First-principles data

crystal & symmetry & system & experiment & theory & result \\
\hline
Si15O8N14 & Cc & - & - & DFT-HSE06 & computed least direct gap 5.85 eV \\
Sn(SO$_{4}$)F$_{2}$ & P2$_{1}$/c, No. 14 & - & - & DFT-r2SCAN & magnetic moment 0.00 μB per atom \\
Hf$_{3}$Pt$_{2}$CuInSn$_{2}$ & P3m1, No. 156 & - & - & DFT-r2SCAN & magnetic moment 0.00 μB per atom \\
Nb$_{4}$Al$_{4}$Si$_{4}$C$_{11}$ & R-3m, No. 166 & dilute Cu solute & - & DFT-r2SCAN & heat of solution of Cu 2.10 eV; heat of solution of Cu at saturation 2.26 eV; change of volume by one atom of Cu -0.7 Å³; excess of the heat at saturation over that from the element 0.16 eV \\
Hg$_{5}$Cd$_{12}$GeSe$_{6}$S$_{12}$ & Cm, No. 8 & - & - & r²SCAN+rVV10 & density 5.75 g/cm³; energy above competing phases 55 meV/atom; cohesive energy 2.69 eV/atom \\
GdAg15Al7[BO3(OH)](BO4)7 & P1 & - & - & HSEsol & formation energy -1.83 eV per atom \\
chalcopyrite zinc tin arsenide & - & - & formation enthalpy = -0.152 eV/atom & DFT-r2SCAN & formation energy -0.26 eV per atom \\
HfCl2 & R3m & - & - & r²SCAN+rVV10 & bulk modulus 44 GPa \\
Bi2O2(TeO3) & Aem2 & - & band gap = 3.21 eV & DFT-HSE06 & computed least direct gap 3.14 eV \\
Co2TaAl & P4/mmm & - & - & DFT-r2SCAN & root-mean-square Fermi velocity 4.72 10⁵ m/s; plasma frequency along a 3.63 eV; plasma frequency along b 3.63 eV; plasma frequency along c 4.32 eV \\
wurtzite zinc telluride & - & - & ZnTe (zincblende, F-43m): bulk modulus = 51 GPa & DFT-r2SCAN & bulk modulus 49 GPa \\
AlSiP & R3m & - & - & DFT-r2SCAN & volume 20.5 Å³ per atom \\